First-principles data

Cs$_2$NbO$_3$F (Cm, #8) was studied in HSE06, where its calculated least direct gap equals 4.71 eV. ZrGeTe$_4$ (Cmc2$_1$, #36) was studied in HSE06, where its calculated least direct gap equals 0.86 eV and its calculated band gap with spin-orbit coupling equals 0.63 eV. Experimentally, it has a band gap of 0.5 eV (photoresponse onset). Within HSE06, Tl2BaTe4 (I422) is found to have a calculated least direct gap of 0.83 eV. Within HSE06, NaSi2N3 (Cmc21) is found to have a calculated least direct gap of 5.89 eV. Within HSE06, beta-PbO (Pbcm) is found to have a calculated least direct gap of 3.16 eV. When PbO (P4/nmm) is measured, the smallest direct gap is 2.84 eV (300 K, optical absorption). K$_2$Li$_2$Be$_3$F$_{10}$ (P2$_1$2$_1$2, #18) was studied in r²SCAN+rVV10, where its calculated least direct gap equals 7.33 eV. AlSi$_3$As (Cc, #9) was studied in HSE06, where its calculated least direct gap equals 1.70 eV. Within HSE06, Tl3SbS4 (P-1) is found to have a calculated least direct gap of 2.21 eV. TlInSe$_2$ (R3m, #160) was studied in HSE06, where its calculated least direct gap equals 1.21 eV. Experiment gives TlInSe2 (TlSe type, I4/mcm) a smallest direct gap of 1.36 eV (single crystal, forbidden direct transition fit, optical absorption). Nb$_2$O$_5$ (I$\bar{4}$, #82) was studied in HSE06, where its calculated least direct gap equals 3.85 eV. Experimentally, Nb2O5 (orthorhombic, Pbam) has a band gap of 3.5 eV. Within HSE06, LiAlS2 (P41212) is found to have a calculated least direct gap of 4.99 eV. Within HSE06, NaBiSe$_2$ (C2/c, #15) is found to have a calculated least direct gap of 1.25 eV. Within HSE06, RbHg$_2$TaF$_8$ (P$\bar{3}$1c, #163) is found to have a calculated least direct gap of 5.98 eV, a calculated band gap with spin-orbit coupling of 5.96 eV, a density of 4.70 g/cm³ and an energy above competing phases of 64 meV/atom. Within r2SCAN, Hg$_3$Te$_2$I$_2$ (C2, #5) is found to have a calculated least direct gap of 1.92 eV. In the lab, Hg3Te2I2 (C2/c) shows a band gap of 1.93 eV (direct). AlSi2O4(PO4) (P1) was studied in HSE06, where its calculated least direct gap equals 7.16 eV. Ni$_2$P$_3$S (P$\bar{1}$, #2) was studied in HSE06, where its calculated least direct gap equals 1.50 eV. TlSe$_3$Cl (P2, #3) was studied in r²SCAN+rVV10, where its calculated least direct gap equals 1.95 eV. PbGe2Se2S (Ama2) was studied in HSE06, where its calculated least direct gap equals 1.20 eV. Within HSE06, CsRbHfO3 (Cmcm) is found to have a calculated least direct gap of 4.96 eV. Within HSE06, MgGe2O4 (P2/m) is found to have a calculated least direct gap of 3.55 eV. MgSbAs (I212121) was studied in HSE06, where its calculated least direct gap equals 1.40 eV and its density equals 4.52 g/cm³. Within HSE06, Zn$_2$I$_3$Cl (C2, #5) is found to have a calculated least direct gap of 4.15 eV. Within r2SCAN, Ca$_4$GeSeS$_4$ (I4, #79) is found to have a calculated least direct gap of 2.43 eV. LiAuSe (Cmcm, #63) was studied in HSE06, where its calculated least direct gap equals 2.87 eV, its density equals 6.74 g/cm³ and its energy above competing phases equals 38 meV/atom. BaZn$_2$P$_2$ (Pnma, #62) was studied in HSE06, where its calculated least direct gap equals 1.00 eV, its density equals 5.13 g/cm³ and its energy above competing phases equals -110 meV/atom. Within HSE06, Nb$_9$O$_{21}$(PO$_4$) (C2, #5) is found to have a calculated least direct gap of 3.89 eV. Within r²SCAN+rVV10, Ag$_3$TeI (Pmn2$_1$, #31) is found to have a calculated least direct gap of 0.34 eV. Li$_3$LaSb$_2$ (P$\bar{3}$m1, #164) was studied in HSE06, where its calculated least direct gap equals 1.12 eV. Ge$_4$As$_3$P$_5$ (Cm, #8) was studied in HSE06, where its calculated least direct gap equals 2.09 eV. half-Heusler ScPtSb was studied in HSE06+D3, where its calculated least direct gap equals 1.79 eV, its density equals 9.90 g/cm³ and its energy above competing phases equals -273 meV/atom. Within HSE06, KAs2F7 (Fmm2) is found to have a calculated least direct gap of 5.59 eV. LiPaN$_2$ (R$\bar{3}$m, #166) was studied in HSE06, where its calculated least direct gap equals 3.02 eV.